Computed values

Compound & Symmetry & System & Method & Remark & Magnetic moment [μB/atom] & observed \\
\hline
hexagonal LaMn2Ag3 & P6/mmm & - & revPBE & - & 1.20 & - \\
cubic TiAu & Pm-3m & in the unit cell of TiZn & DFT-PBE & doubtful & 0.41 & - \\
cubic Ag3VO3 & I-43m & - & DFT-r2SCAN & - & 0.00 & - \\
tetragonal Be12Mn & I4/mmm & - & DFT-PBEsol & - & 0.10 & - \\
tetragonal SnNiPF & P4/mmm & under 8 GPa & DFT-HSE06 & doubtful: the cells may be in different spin or electronic states, so their differences needn't come from the stated change & 0.25 & - \\
orthorhombic Co2FeAl & Cmmm & - & DFT (LDA) & - & 1.23 & Co2FeAl (L2_1 Heusler, partly disordered, Fm-3m): saturation moment per atom 1.323 μB (SQUID magnetometry) \\
monoclinic FePdB & Cm & in the unit cell of FeNiB & DFT-PBE & - & 0.60 & - \\
rocksalt CoO & - & - & DFT-PBEsol & not the ground state; doubtful & 1.47 & - \\
orthorhombic Na2SrV4 & Ima2 & - & DFT-PBE & - & 0.00 & - \\
trigonal VSnS4 & P3m1 & FM ordering & LDA (VWN)+U & - & 0.17 & - \\
tetragonal CuSnO2 & I4mm & - & DFT-PBE & doubtful & 0.06 & - \\
monoclinic AgCoAsO4 & P21/c & - & DFT-r2SCAN & - & 0.00 & - \\
cubic CaMn3Zr4O12 & Im-3 & - & DFT-r2SCAN & - & 0.25 & - \\
orthorhombic Co3Ir & Pmm2 & (001) in-plane biaxial strain of +3% & DFT-r2SCAN & - & 1.65 & - \\
hexagonal ZrVS4 & P-6m2 & - & PBE+D3(BJ) & doubtful & 0.13 & - \\
orthorhombic HfVO4 & Cmmm & (001) in-plane biaxial strain of -1.5% & AM05 & - & 0.17 & - \\
trigonal CoGe & P-3m1 & - & rVV10 & - & 0.68 & - \\
cubic FeNi2Hg3 & Fd-3m & - & DFT-PBE & - & 0.66 & - \\
trigonal WVSe2Te2 & P3m1 & - & rev-vdW-DF2 & - & 0.14 & - \\
monoclinic Sr3CdFe2O6 & C2/m & (100) in-plane biaxial strain of +1.6% & SCAN & - & 0.64 & - \\
FeNiCdZn & Pmm2 & -2.4% biaxial strain in the (001) plane & revPBE & - & 0.75 & - \\
orthorhombic Re2FeCu & Pmm2 & uniaxial strain ∥ [001]: -3.6%, transverse dimensions constant & DFT-PBE & - & 0.33 & - \\
Rb2Ni3GeF12 & R-3m & - & DFT-r2SCAN & - & 0.11 & - \\
tetragonal MnFe2Co2Ni7 & P-4m2 & - & DFT-PBEsol & - & 1.32 & - \\